Computed values

Task: estimate the r²SCAN+rVV10 result for KMgBr2Cl (P2_1/m, #11).
Answer: V/N 28.1 A^3/atom

Task: estimate the DFT-r2SCAN result for AgGaSiS4 (I-4, #82).
Answer: V/N 22.1 A^3/atom

Q: What does DFT-r2SCAN give for NaGaCr2O8 (C2/m)?
A: The V/N is 13.1 A^3/atom.

Task: estimate the r²SCAN+rVV10 result for Sb4Se3S3 (Pmc21).
Answer: V/N 25.9 A^3/atom

Q: What does DFT-r2SCAN give for lanthanum oxyorthosilicate (C2/c, #15)?
A: The V/N is 15.4 A^3/atom.

Task: estimate the DFT-r2SCAN result for HfF4 (P42/m).
Answer: V/N 11.9 A^3/atom
When HfF4 (C2/c) is measured, the volume is 11.89 Å³/atom (diffraction).

Task: estimate the DFT-r2SCAN result for sibirskite (CaBO2(OH)).
Answer: V/N 10.6 A^3/atom
Measurements on it find a volume of 10.61 Å³/atom (diffraction).

Q: What does DFT-r2SCAN give for LiMgAs (F-43m, #216)?
A: The V/N is 19.5 A^3/atom.

Task: estimate the DFT-r2SCAN result for orthorhombic cobalt diselenide.
Answer: V/N 17.4 A^3/atom
Experimentally, CoSe2 (Pa-3) has a volume of 16.76 Å³/atom (diffraction).

Q: What does DFT-r2SCAN give for strontium hexahydroxocuprate(II) (P2_1/c, #14)?
A: The V/N is 9.5 A^3/atom.
When it is measured, the volume is 9.61 Å³/atom (296 K, diffraction).

Task: estimate the r²SCAN+rVV10 result for NaYSe2 (R-3m, #166).
Answer: V/N 25.2 A^3/atom

Q: What does DFT-r2SCAN give for Sr2Bi2O5 (P2_1/m, #11)?
A: The V/N is 19.0 A^3/atom.

Task: estimate the r²SCAN+U+rVV10 result for NH4FeBr3 (P1, #1).
Answer: V/N 16.4 A^3/atom

Task: estimate the DFT-r2SCAN result for InNbO4 (Pnc2).
Answer: V/N 12.2 A^3/atom
As measured, InNbO4 (P2/c) has a volume of 11.96 Å³/atom (diffraction).

Task: estimate the DFT-r2SCAN result for Sr6Al7O16 (I-43d, #220).
Answer: V/N 16.2 A^3/atom

Task: estimate the r²SCAN+U result for Ca2Mn(PO4)2·2H2O (P-1).
Answer: V/N 10.1 A^3/atom

Task: estimate the r²SCAN+U result for CoAsO4 (I41md).
Answer: V/N 8.9 A^3/atom

Q: What does DFT-r2SCAN give for scandium selenite (P6_3/m, #176)?
A: The V/N is 15.9 A^3/atom.
When it is measured, the volume is 15.68 Å³/atom (diffraction).

Task: estimate the DFT-r2SCAN result for Sr2CuGe2O7 (P-42_1m, #113).
Answer: V/N 14.9 A^3/atom

Task: estimate the DFT-r2SCAN result for CaPt3O6 (Cmmm, #65).
Answer: V/N 11.9 A^3/atom

Task: estimate the DFT-r2SCAN result for δ′-dititanium nitride (I4_1/amd, #141).
Answer: V/N 12.6 A^3/atom
Measurements on Ti2N (I41/amd) find a volume of 12.58 Å³/atom (diffraction).

Q: What does DFT-r2SCAN give for BaBe2(BO3)2 (Fddd)?
A: The V/N is 10.9 A^3/atom.
Measurements on it find a volume of 10.89 Å³/atom (diffraction).

Task: estimate the DFT-r2SCAN result for URh2B2C (I4/mmm).
Answer: V/N 12.3 A^3/atom

Q: What does DFT-r2SCAN give for hafnium disulphide (Fd-3m, #227)?
A: The V/N is 23.2 A^3/atom.